First-principles data

compound & space group & system & theory & remark & result & observed \\
\hline
SrCaO2 & R-3m & +2.4% uniaxial strain along [0001], other dimensions held & DFT (PBE) & - & computed minimum direct band gap 3.645 eV & - \\
Ge$_2$BiGaTe$_5$ & P3m1 & +1% uniaxial deformation along [1$\bar{1}$00] & rev-vdW-DF2 & - & computed band gap 0.00 eV & - \\
ZnLi & R$\bar{3}$m & - & DFT (PBE) & - & volume per atom 14.5 Å³ per atom & ZnLi (Fd-3m): volume 15.14 Å³/atom (diffraction) \\
FeMnLa$_2$O$_6$ & R$\bar{3}$ & - & rSCAN & not the ground state & electronic DOS in a window of about ±0.2 eV centered on the Fermi energy 0.212 states/eV per atom; spin polarisation near the Fermi level -100 %; largest single-site spin moment (m$_{max}$) 3.790 μB & - \\